First-principles data

Within LAK, orthorhombic V2Pt3 in Immm is found to have a mean density of states in a window of roughly ±0.2 eV centred on EF of 0.771 states/eV per atom.
triclinic C14H12N2Se4 in P-1 was studied in r2SCAN meta-GGA, where its calculated energy gap equals 0.00 eV.
orthorhombic SiSe2 in C222_1 was studied in v2-sregTM, where its calculated energy gap equals 2.15 eV. When SiSe2 (phase not stated) is measured, the band gap is 2.4 eV.
monoclinic Mg2V3O8 in C2/m (+1.5% isotropic strain within the (001) plane) was studied in WC, where its mean density of states in a window of roughly ±0.4 eV centred on EF equals 0.255 states/eV per atom, its spin polarization P close to the Fermi level equals 52.59 % and its maximum spin magnetic moment on a single atom equals 0.770 μB.
Within r²SCAN-L, tetragonal Cd2MgS3 in I4/mmm (remark: doubtful: it includes the strain energy of another functional's geometry) is found to have a ΔEf of -0.99 eV per atom.
Within r2SCAN meta-GGA, monoclinic Tl2Te5 in C2/m is found to have a mass per unit volume of 6.833 g/cm3, a nearest-neighbor distance averaged over all atoms of 3.039 angstrom, a lattice parameter a of 11.29 angstrom, a b-axis lattice constant of 8.908 angstrom, a lattice constant c of 5.624 angstrom and a conventional unit-cell parameter β of 115.8 deg.
rhombohedral Nb3Mo3PbGe in R3 was studied in r2SCAN meta-GGA, where its mass per unit volume equals 10.33 g/cm3, its nearest-neighbor distance averaged over all atoms equals 2.591 angstrom, its lattice parameter a equals 7.268 angstrom, its lattice constant c equals 8.923 angstrom and its ⟨d⟩ from the Pb site to its 12 NNs equals 2.892 angstrom.
Within r2SCAN meta-GGA, cubic MoGaF6 in Fm-3m is found to have a me* of 0.64 m_0.
Within PBEsol+U, CaMn2O5 in Pmmn is found to have a maximum spin magnetic moment on a single atom of 2.952 μB.
Within HSEsol, Nb5Co2 in I4/mmm is found to have a mean density of states in a window of roughly ±0.2 eV centred on EF of 0.883 states/eV per atom.
Within r2SCAN meta-GGA, orthorhombic Hg4ZnSe4Te in Imm2 is found to have a lattice parameter a of 4.345 angstrom, a b-axis lattice constant of 4.371 angstrom, a lattice constant c of 30.93 angstrom, a mass per unit volume of 7.412 g/cm3 and a nearest-neighbor distance averaged over all atoms of 2.643 angstrom.
monoclinic Pd2Cu3Au3 in P2/m was studied in EAM (force field), where its GH equals 37.15 GPa, its VRH-averaged elastic modulus E equals 103.1 GPa, its ν (Hill average) equals 0.388, its polycrystalline longitudinal sound velocity equals 3.799 km/s, its S-wave velocity of the polycrystalline material equals 1.625 km/s and its θD from elastic constants equals 223.3 K.
Within PET-OMAD-S (machine-learned potential), Ba4Mg3Zn in P4/mmm is found to have a ΔEf of -0.05 eV per atom.
Within r2SCAN meta-GGA, orthorhombic LuNiSi2 in Cmcm is found to have a mean density of states in a window of roughly ±0.2 eV centred on EF of 0.514 states/eV per atom.
rhombohedral TaSe2 in R-3m ([1-100] axis strained uniaxially by +0.8%) was studied in r²SCAN+D3(BJ), where its lattice constant c equals 19.19 angstrom, its mass per unit volume equals 8.324 g/cm3, its nearest-neighbor distance averaged over all atoms equals 2.592 angstrom, its minimum first-shell coordination distance d_min of Ta equals 2.592 angstrom, its d_max from Ta to its first coordination shell equals 2.596 angstrom and its mean transverse normal strain equals -0.133 %. Experimentally, unstrained TaSe2 (3R, R-3m) has a = 3.428, c = 19.1 Å (phase reported at Ta excess x 0.03-0.25). Experimentally, unstrained TaSe2 (CdCl2 type, R-3m) has a density of 8.593 g/cm³ (powder, X-ray density).
chalcopyrite ZnSnAs2 in I-42d (-1.5% biaxial strain in the (001) plane) was studied in HSEsol, where its calculated energy gap equals 0.61 eV. Experiment gives unstrained ZnSnAs2 (I-42d) a band gap of 0.75 eV.
tetragonal Zn4S2SeTe in I-42m was studied in PET-MAD-S 1.6 (machine-learned potential) (remark: without LO-TO splitting), where its highest-frequency Γ mode without LO–TO splitting equals 289 cm^-1.
Within HSE06+D3, trigonal HgB2C8N8 in P-3m1 (at 1.5 GPa) is found to have a lattice parameter a of 7.676 angstrom, a lattice constant c of 5.803 angstrom, a mass per unit volume of 2.414 g/cm3, a nearest-neighbor distance averaged over all atoms of 1.256 angstrom, a minimum first-shell coordination distance d_min of C of 1.148 angstrom and a d_max from C to its first coordination shell of 1.151 angstrom. As measured, HgB2C8N8 (P-3m1) at ambient pressure has a = 7.817, c = 6.017 Å.
hexagonal AgCuSe in P6_3/mmc was studied in SevenNet-l3i5 (machine-learned potential), where its ΔEf equals -0.01 eV per atom.
cubic NaAg3HfTe4 in P-43m was studied in MACE-MPA-0 (machine-learned potential), where its frequency of the lowest Γ-point optical mode (negative values denote imaginary frequencies) equals 25.37 cm^-1.
tetragonal FeSi5 in I4/mcm was studied in PBEsol+DMFT, where its max. long-lived d moment (PM state) equals 0.117 μB, its maximum instantaneous local moment of a d shell equals 1.606 μB and its mass enhancement m*/m equals 1.097.
Within HSE06 hybrid DFT, TaIr in Pm-3m (remark: doubtful: it includes the strain energy of another functional's geometry) is found to have a ΔEf of -0.31 eV per atom.
Within r2SCAN meta-GGA, triclinic SiGe3N4O2 in P1 (+3% isotropic strain within the (001) plane) (remark: doubtful: two programs disagree under PBEsol) is found to have a strain energy Es of 17.20 meV per atom.
trigonal In2Al4N5P in P3m1 was studied in MACE-MPA-0 (machine-learned potential), where its frequency of the lowest Γ-point optical mode (negative values denote imaginary frequencies) equals 47.96 cm^-1.